Calculated properties

crystal; symmetry; system; functional; remark; result; measured
Mo2CGe; P63/mmc; -; PBE; -; N(E) within ~0.2 eV of E_F 0.559 states/eV per atom; -
stishovite (silica); P4_2/mnm, No. 136; at 7.5 GPa; PBEsol; -; "frequency of the lowest Γ-point optical mode (negative values denote imaginary frequencies) 206.7 cm⁻¹; lattice thermal conductivity at 300 K, averaged over x, y and z 104.6 W/(m·K); lattice thermal conductivity perpendicular to the c axis at 300 K 83.92 W/(m·K); lattice thermal conductivity κ_L along c at 300 K 145.8 W/(m·K); directionally averaged lattice thermal conductivity at 300 K without isotope scattering 107.3 W/(m·K)"; SiO2 (P42/mnm) at ambient pressure: thermal conductivity = 80 W/(m K) (single crystal, 295 K, time-domain thermoreflectance)
Zr2HfCN2; P-3m1, No. 164; -; PBE; doubtful: it includes the strain energy of another functional's geometry; ΔE_f -1.52 eV per atom; -
Mg3PbSe4; Pm-3m, No. 221; -; PBEsol; -; computed band gap E_g 0.00 eV; -
Nb3WAl2C2; P3m1, No. 156; -; r2SCAN; -; "N(E) within ~0.2 eV of E_F 0.352 states/eV per atom; Hill-averaged shear modulus G_H 124.9 GPa; polycrystalline Young's modulus (Hill) 308.7 GPa; second-order elastic constant C11 342.2 GPa; second-order elastic constant C12 97.67 GPa; second-order elastic constant C13 139.2 GPa"; -
alpha-germanium; -; -; PBEsol; -; "N(E) within ~0.4 eV of E_F 0.040 states/eV per atom; Hill-averaged shear modulus G_H 47.95 GPa; polycrystalline Young's modulus (Hill) 116.4 GPa; second-order elastic constant C11 114.9 GPa; second-order elastic constant C12 44.10 GPa; second-order elastic constant C44 58.74 GPa"; shear modulus = 56.6 GPa (diamond, isotropic polycrystal average), Young's modulus = 131.1 GPa (298 K), C11 = 128.9 GPa (single crystal, 298 K), C12 = 48 GPa (diamond), C44 = 67 GPa (single crystal, 293 K, ultrasonic)
HfTi2CN2; P3m1, No. 156; -; PBEsol; -; "frequency of the lowest Γ-point optical mode (negative values denote imaginary frequencies) 143.3 cm⁻¹; phonon-limited in-plane resistivity ρ_ab at 300 K 20.92 uOhm cm; c-axis electron-phonon resistivity at 300 K 20.87 uOhm cm; electron-phonon mass enhancement parameter λ 0.620; electron mean free path at 300 K 4.711 nm"; -
6H-SiC; P63mc; started as P63mc (form 1); HSE06; -; computed minimum direct band gap 4.177 eV; SiC (cubic, F-43m): smallest direct gap = 6.0 eV (300 K)
LaZn; Pm-3m, No. 221; -1.5% biaxial strain in the (110) plane; PBE; -; "N(E) within ~0.2 eV of E_F 0.985 states/eV per atom; avg. Fermi velocity v_F 4.506 10⁵ m/s"; -
wurtzite Si0.5Ge0.5; P6_3mc, No. 186; -2.4% biaxial strain in the (0001) plane, other dimensions held; HSE06@PBE; -; computed band gap E_g 0.88 eV; Si0.5Ge0.5 (alloy, amorphous): optical gap = 1.43 eV (film, hydrogenated a-Si,Ge:H, about 50 at.% Ge, magnetron sputtered, Tauc plot)
NbWMo2; Cmmm, No. 65; -; PBEsol; -; "lattice parameter a 3.163 angstrom; length of lattice vector b 4.489 angstrom; cell parameter along the c axis 8.964 angstrom; crystal density 12.23 g/cm3; nearest-neighbor distance averaged over all atoms 2.714 angstrom"; -
AlIn2P2As; I-4m2; -; PBEsol; doubtful; "average electronic part of the relative permittivity 11.23; static refractive index n(0) averaged over directions 3.351"; -
Ba2BeN2; I4/mmm; -; r2SCAN; doubtful; ΔE_f -0.91 eV per atom; -
fcc copper; -; +3% uniaxial strain along [111], other dimensions held; r2SCAN; -; electrical resistivity at 300 K 1.9 uOhm cm; unstrained Cu (fcc, Fm-3m): resistivity = 1.7 μΩ cm (293 K)
3C-gallium phosphide; -; -; PBE+rVV10L; -; computed minimum direct band gap 1.662 eV; smallest direct gap = 2.88 eV (0 K, optical absorption)
Nb2Si2CN; P4mm, No. 99; -; PET-MAD-S 1.6 (machine-learned potential); -; ΔE_f -0.28 eV per atom; -